HSE06 hybrid DFT predicts that AgLaPt2Al2 (P-3m1) has a volume of 19.3 Å³/atom. PET-OMat-S (machine-learned potential) predicts that tetragonal Fe₂ZnSi (#123) has a volume of 11.4 Å³/atom. MACE-MPA-0 (machine-learned potential) gives tetragonal Co₂HfGe₂ (#139) a volume of 14.6 Å³/atom. DFT-LDA gives 4H-GeC (P63mc) a volume of 11.7 Å³/atom. DFT (PBEsol) predicts that spinel TiS₂ has a volume of 18.5 Å³/atom. Experimentally, TiS2 (C2/m) has a volume of 39.12 Å³/atom (diffraction). SevenNet-l3i5 (machine-learned potential) gives orthorhombic MoCoRhAl₃ (#51) (2/2 superlattice) a volume of 13.5 Å³/atom. AM05 gives cubic Pd₂Si (#225) a volume of 15.1 Å³/atom. Experiment gives Pd2Si (P-62m) a volume of 13.94 Å³/atom (diffraction). r2SCAN meta-GGA gives monoclinic TaNb₂In (#13) (2/2 superlattice) a volume of 19.6 Å³/atom. r2SCAN meta-GGA gives monoclinic Rb₂Al₂BiAsH₂ (#7) (2/2 superlattice) a volume of 26.0 Å³/atom. r2SCAN meta-GGA predicts that tetragonal MgMnSe₂ (#123) (3/3 superlattice) (remark: not the ground state) has a volume of 20.4 Å³/atom. r2SCAN meta-GGA predicts that tetragonal Nb₂Fe (#140) has a volume of 15.5 Å³/atom. r2SCAN+rVV10 gives VCrN (P31m) (1 + 1 superlattice) a volume of 9.8 Å³/atom. MACE-MPA-0 (machine-learned potential) predicts that trigonal In₄Bi (#164) has a volume of 28.8 Å³/atom. r2SCAN meta-GGA predicts that orthorhombic BaS₃ (#41) has a volume of 28.5 Å³/atom. When BaS3 (P21212) is measured, the volume is 24.16 Å³/atom (diffraction). r2SCAN meta-GGA predicts that hexagonal BaAg₂ (#191) has a volume of 29.7 Å³/atom. Experimentally, BaAg2 (Imma) has a volume of 27.99 Å³/atom (293 K, diffraction). DFT (PBEsol) predicts that HgCdS2 (Cm) has a volume of 25.2 Å³/atom.